When ScMo2N3 [P31] is calculated with r²SCAN, the density is 7.40 g/cm³, the energy above competing phases is 11 meV/atom and the cohesive energy is 6.02 eV/atom.
When CoGe [No. 62] (without spin polarization) is calculated with r²SCAN, the calculated band gap is 0.00 eV. When CoGe (P213) is measured, the band gap is 0 eV (metallic, no gap).
We ran r²SCAN on In2NbO3 [P21] and found that its formation energy is -1.93 eV/atom.
When SnCl$_2$ [No. 225] is calculated with r²SCAN, the bulk modulus is 42 GPa. When SnCl2 (Pnma) is measured, the bulk modulus is 31 GPa.
We ran r²SCAN on In2Mo3N6 [P63/mcm] and found that its formation energy is -0.33 eV/atom.
When B2O3 [Cc] is calculated with r²SCAN, the shear modulus is 170 GPa and the Young's modulus is 392 GPa. When B2O3 (amorphous) is measured, the shear modulus is 6.8 GPa (glass, listed for glass transition range) and the Young's modulus is 17 GPa.
When Ta(CN$_2$)N [No. 12] is calculated with r²SCAN+rVV10, the calculated least direct gap is 1.83 eV.
We ran GGA-PBEsol on VFe(101) surface [No. 140] and found that its surface energy is 2.70 J/m2.
We ran r²SCAN+U, by a search for non-collinear orders on Cu$_9$Mg$_8$Fe$_3$Sb$_4$O$_{27}$ [No. 1] and found that its net moment with spins free to turn is 2.22 μB per formula unit.
When Ti2Si5 [P4/mbm] is calculated with r²SCAN, the volume is 14.6 Å³/atom.
When Zr2NiN [Cmcm] is calculated with r²SCAN, the formation energy is -1.11 eV/atom.
When SrNbWO$_6$ [No. 14] is calculated with r²SCAN, the density is 6.54 g/cm³, the energy above competing phases is 46 meV/atom and the cohesive energy is 6.53 eV/atom.
When SrPb(SeO$_4$)$_2$(101) surface [No. 82] is calculated with r²SCAN, the surface energy is 0.49 J/m2.
We ran r²SCAN on Y$_3$AlN$_4$ [No. 114] and found that its formation energy is -1.55 eV/atom.
When Cm$_6$NiSb$_2$ [No. 71] is calculated with r²SCAN, the formation energy is -0.57 eV/atom.
When Bi$_3$Te$_4$ [No. 166] is calculated with r²SCAN+rVV10, the magnetic moment is 0.00 μB/atom.
We ran r²SCAN+rVV10 on SmBe2ScS5 [C2221] (remark: 4f levels left out) and found that its calculated band gap is 2.20 eV.
We ran r²SCAN on La3Nb2Ge2 [P4/nmm] (remark: the magnetic order is undecided) and found that its magnetic moment is 0.18 μB/atom.
When CoPdZn$_2$ [No. 225] (double counting: fixed, bands: r2scan, kelvin: 600) is calculated with r²SCAN+DMFT at 600 K with a fixed double counting, paramagnetic, the paramagnet's gap by DMFT is 0.0 eV, the paramagnet's largest lasting local moment along one axis by DMFT is 0.30 μB and the largest instantaneous local moment along one axis by DMFT is 1.29 μB.
When CoRuWTe$_6$ [No. 186] is calculated with r²SCAN+rVV10, the density is 8.32 g/cm³, the energy above competing phases is 153 meV/atom, the cohesive energy is 3.99 eV/atom and the states at Fermi level is 0.50 per eV per atom.
When MnGeO$_4$ [No. 47] is calculated with HSE, the calculated least direct gap is 2.30 eV.
When ScZrN [P63mc] is calculated with r²SCAN, the formation energy is -1.42 eV/atom.
We ran r²SCAN+U on CdGe$_2$VO$_6$ [No. 146] and found that its formation energy is -1.86 eV/atom.
When MgZnTc$_2$O$_6$ [No. 146] is calculated with HSE, the calculated least direct gap is 2.93 eV.
We ran r²SCAN+U on Al$_2$RuVO$_6$ [No. 146] and found that its density is 5.33 g/cm³ and its energy above competing phases is 97 meV/atom.
We ran r²SCAN on Ni$_2$Co$_2$SeS$_7$ [No. 6] and found that its magnetic moment is 0.50 μB/atom.
We ran HSE06 with spin-orbit coupling on SrPbAs$_2$ [No. 122] and found that its band gap by HSE06 with spin-orbit coupling is 0.19 eV and its inversion energy by HSE06 (negative if inverted) is 0.19 eV.
We ran r²SCAN+U on LiMg2NiO4 [C2/m] and found that its largest atomic moment is 1.01 μB, its magnetisation is 0.00 T and its lead of parallel spins over the best other order is -4 meV per magnetic atom.
When ScZr$_8$Co$_9$Ni$_3$Sn$_9$ [No. 157] is calculated with r²SCAN, the energy above competing phases is 26 meV/atom and the states at Fermi level is 0.34 per eV per atom.
When MgMn$_3$O$_4$ [No. 215] is calculated with r²SCAN, the shear modulus is 32 GPa and the Young's modulus is 87 GPa.
We ran the RPA on formation and cohesion (on r²SCAN's orbitals) on Mg$_2$CoRh$_5$B$_2$ [No. 127] and found that its cohesive energy by the RPA is 5.08 eV per atom.
When LuGaO [R-3m] is calculated with r²SCAN, the formation energy is -2.22 eV/atom.